First-principles data

With r²SCAN+rVV10, we obtain for 2H-molybdenum ditelluride (+1% biaxial strain parallel to (0001)) a calculated smallest direct gap of 1.003 eV. Experimentally, MoTe2 (P63/mmc) has a smallest direct gap of 1.06 eV (roughly, as the A exciton's energy, at an unstated temperature, by spectroscopic ellipsometry, on exfoliated multilayer flakes).
With vdW-DF3-opt1, we obtain for CuHg2InTe4 (space group Cm) (remark: without LO-TO splitting) a top zone-centre optical mode of 175 cm⁻¹.
With r2SCAN, we obtain for Y3OsZn2 (space group P4/mmm) a formation enthalpy of -0.35 eV atom⁻¹.
With PBEsol+DMFT, we obtain for Sr2MnO4 (space group I4/mmm) (remark: not the ground state) a largest long-lived d-shell local moment in the paramagnetic state of 2.936 Bohr magnetons and a largest instantaneous d-shell moment m_inst of 3.142 Bohr magnetons.
Calculations on Cs2SrH4 (space group I4/mmm) with sX-LDA yield a calculated smallest direct gap of 3.128 eV.
Calculations on Cd2HgZnSe3S (space group Pmm2) (+2.4% biaxial strain in the (001) plane) with HSE06 yield a calculated smallest direct gap of 1.171 eV, an elastic strain energy of 4.825 meV per atom and a mean in-plane stress (negative in compression) of 1.190 GPa.
Calculations on aluminum vanadate (space group F-43m) with B1WC (remark: without LO-TO splitting) yield a top zone-centre optical mode of 1076 cm⁻¹.
Calculations on Na6S2Se (space group I4/mmm) with LDA yield a conduction-band effective mass of 0.26 mₑ.
With r2SCAN, we obtain for Ta2Mo (space group P-3m1) a phonon-limited in-plane resistivity ρab at 300 K of 14.55 μΩ-cm, a c-axis electron-phonon resistivity at 300 K of 17.75 μΩ-cm, an electron-phonon interaction constant lambda of 0.676 and a mean free path le of conduction electrons at 300 K of 4.912 nm.
Calculations on Mo2IrRu5Al4 (space group I4/mmm) with PBEsol yield a cell volume per atom of 13.6 Å3/atom.
Calculations on Ga4Al3As3Sb4 (space group R3m) with HSEsol yield a cell volume per atom of 25.8 Å3/atom.
Calculations on Zr3Te2 (space group I4/mmm) with optPBE-vdW yield a cell volume per atom of 26.5 Å3/atom.
With PBEsol, we obtain for Ca2CuZn3 (space group R-3m) a product of resistivity and electron mean free path in the ab plane of 9.917 10⁻¹⁶ Ω m², a ρλ along the c-axis of 13.26 10⁻¹⁶ Ω m², a VRH Poisson's ratio of 0.281, a longitudinal wave velocity of the polycrystalline aggregate of 4.421 km/s, a polycrystalline transverse sound velocity of 2.441 km/s and a θD from the mean sound velocity of 306.5 K.
Calculations on LuGa3SiGe3O14 (space group C2/m) with r2SCAN yield a directionally averaged hole effective mass (harmonic mean) of 2.119 mₑ and a maximum zone-centre phonon frequency ω_max of the modelled cell of 958.6 cm⁻¹.
With HSE06, we obtain for Nb2TaC3 (space group Immm) a formation enthalpy of -0.71 eV atom⁻¹.
Calculations on Cu2HfSe3 (space group C2/m) with PBEsol yield a formation enthalpy of -0.73 eV atom⁻¹.
With PBEsol, we obtain for SrZrSO6 (space group P312) (+2.4% [11-20]/[0001] shear strain) (remark: without LO-TO splitting) a top zone-centre optical mode of 738 cm⁻¹.
With LDA, we obtain for YScIrNi (space group F-43m) a calculated bandgap of 0.00 eV.
Calculations on Al2AsSb (space group R3m) (+3% uniaxial strain along [0001]) with r²SCAN+D3(BJ) yield a calculated bandgap of 0.81 eV.
With PBEsol, we obtain for Sc4RhPd3 (space group P4/mmm) (remark: doubtful) a DOS near EF (about ±0.2 eV) of 0.594 states/eV per atom.
With PBEsol, we obtain for MgYCuAsP (space group Cm) an incompressibility of 73 GPa.
Calculations on rhombohedral double perovskite Ba2BiSbO6 (-2% biaxial strain parallel to (0001)) with PET-OMAD-S (machine-learned potential) yield an elastic strain energy of 7.943 meV per atom and a mean in-plane stress (negative in compression) of -3.999 GPa.
Calculations on AlCu (space group P6/mmm) (uniaxial strain ε = +1.2% along [1-100]) with HSEsol yield a calculated bandgap of 0.00 eV. In the lab, unstrained AlCu (body-centered orthorhombic) shows a band gap of 0 eV (metallic, no gap).
With HSE06, we obtain for Ta4NiCo (space group I422) (uniaxial strain ε = +1% along [001]) (remark: without LO-TO splitting) a top zone-centre optical mode of 329 cm⁻¹.